## BeZn4S4Te in R3m, -2.4% uniaxial strain parallel to [11-20]
r2SCAN results
calculated band gap: 0.54 eV

## hexagonal-diamond Ge in P63/mmc, +2.4% biaxial strain in the (0001) plane, other dimensions held
GFN1-xTB (tight binding) results
energy relative to the unstrained cell: 13.55 meV/atom
mean in-plane stress, positive in tension: 3.494 GPa

## L21 MnCo2Al, -1.2% (111) biaxial strain
r2SCAN results
remark: without LO-TO splitting
highest zone-center phonon frequency: 374 cm⁻¹

## Fr2BiP2 in Fmmm
AM05 results
calculated band gap: 0.19 eV

## PbZn2HgSe2Te2 in Cm
PBEsol results
bulk modulus: 30 GPa

## LaAuAs in P6_3/mmc
PBEsol results
volume: 23.1 Å³ per atom

## ScZrRh2 in Fm-3m
PBEsol results
density of states within about 0.2 eV of the Fermi level: 0.780 states/eV per atom
mean Fermi velocity: 4.260 10⁵ m/s

## KLiMgTe2 in P3m1
LDA+U results
mean electron effective mass: 0.20 electron masses

## ordered Cs0.5Rb0.5BiS2 in C2
PET-OMAD-S (machine-learned potential) results
volume: 34.4 Å³ per atom

## SOCl2 in P2_1/m
HSE06+D3(BJ) results
volume: 24.8 Å³ per atom

## CrMn2Ga in Fm-3m, +2.4% biaxial strain in (001), no Poisson relaxation
r2SCAN results
remark: doubtful: the run may have ended in a false, metastable or unconverged electronic or spin state
mean distance to the nearest neighbour: 2.702 Å
shortest distance from Ga to its first shell of neighbours: 2.702 Å
longest distance from Ga to its first shell of neighbours: 2.702 Å

## Pd, +1.6% uniaxial strain parallel to [111]
GFN1-xTB (tight binding) results
energy relative to the unstrained cell: 0.415 meV/atom
uniaxial stress, positive in tension: 0.811 GPa

## NaAuSnSe2 in P2/c
AM05 results
calculated smallest direct gap: 1.606 eV

## ordered Pd2In0.5Ga0.5Al2 in C2/m, -1% uniaxial strain parallel to [001]
PBEsol results
remark: without LO-TO splitting
highest zone-center phonon frequency: 335 cm⁻¹

## Ti4PAsBiSb in P2/m, +3% biaxial strain in (001), no Poisson relaxation
MACE-MPA-0 (machine-learned potential) results
energy relative to the unstrained cell: 18.33 meV/atom
mean in-plane stress, positive in tension: 4.822 GPa

## MgYAuGa in F-43m
r2SCAN+SOC results
formation energy: -0.69 eV per atom

## La4SeO3 in Pm-3m
HSE06 results
density of states within about 0.4 eV of the Fermi level: 0.395 states/eV per atom

## chalcopyrite CuAlTe2
r2SCAN results
formation energy: -0.43 eV per atom

## Ga7P2As3Sb2 in R3m
PET-MAD-S 1.6 (machine-learned potential) results
elastic constant C44: 35.34 GPa
Poisson's ratio (Hill average): 0.240
Vickers hardness (empirical estimate): 5.888 GPa
longitudinal speed of sound in a polycrystal: 4.732 km/s
transverse speed of sound in a polycrystal: 2.767 km/s
elastic Debye temperature: 317.9 K

## AgAuCdSiS4 in I-4
HSE06 results
mean electron effective mass: 0.20 electron masses

## ZrGaSi in P-6m2
OFR2 results
density of states within about 0.2 eV of the Fermi level: 0.622 states/eV per atom
mean Fermi velocity: 5.843 10⁵ m/s

## ordered Ge0.1Si0.9 in Imm2
LAK results
remark: doubtful: it includes the strain energy of another functional's geometry
formation energy: 0.01 eV per atom

## LaAuZnGa2 in I-4m2
PET-OMat-S (machine-learned potential) results
lowest optical phonon at the zone centre (negative if imaginary): 37.11 cm⁻¹

## TaRuFeZn in F-43m
PBEsol results
bulk modulus: 234 GPa

## Sn3SSe5 in P3m1, using the Pt3SSe5 cell parameters
rVV10 results
density of states within about 0.2 eV of the Fermi level: 0.258 states/eV per atom

## ordered Cs0.5Rb0.5H2N in Pm
HSE06+BSE results
binding energy of the lowest direct exciton: 0.917 eV
energy of the lowest bright exciton: 2.491 eV

## Ba2Sr2Bi2O in I4/mmm
PBEsol+D3 results
remark: doubtful: the cell and its end members may not have kept one structure
energy of mixing from Ba4Bi2O and Sr4Bi2O in the I4/mmm structure: 87.14 meV/atom

## ordered Cs3AuI0.5Br1.5 in C2
DD-r2SCANH results
calculated band gap: 5.12 eV

## InP, strained +5.4% in shear between [001] and [110]
HSE06 results
remark: without LO-TO splitting
highest zone-center phonon frequency: 305 cm⁻¹
lab value: unstrained InP (zinc blende (B3), F-43m): highest zone-centre phonon 306.9 cm⁻¹ (confocal micro-Raman)

## In2Te in Cmcm
HSE06 results
formation energy: -0.22 eV per atom
lab value: In2Te (phase not stated): formation enthalpy -19 kcal/mol (298 K)

## Zr2TiN3 in Immm
SOGGA results
volume: 11.0 Å³ per atom

## zincblende ZnO
PBEsol results
mean lattice thermal conductivity at 300 K: 51.18 W/(m K)
mean lattice thermal conductivity at 300 K with a single isotope of each element: 57.49 W/(m K)
lab value: ZnO (hexagonal, P63mc): thermal conductivity 54 W/(m K) (300 K, mean over crystal axes)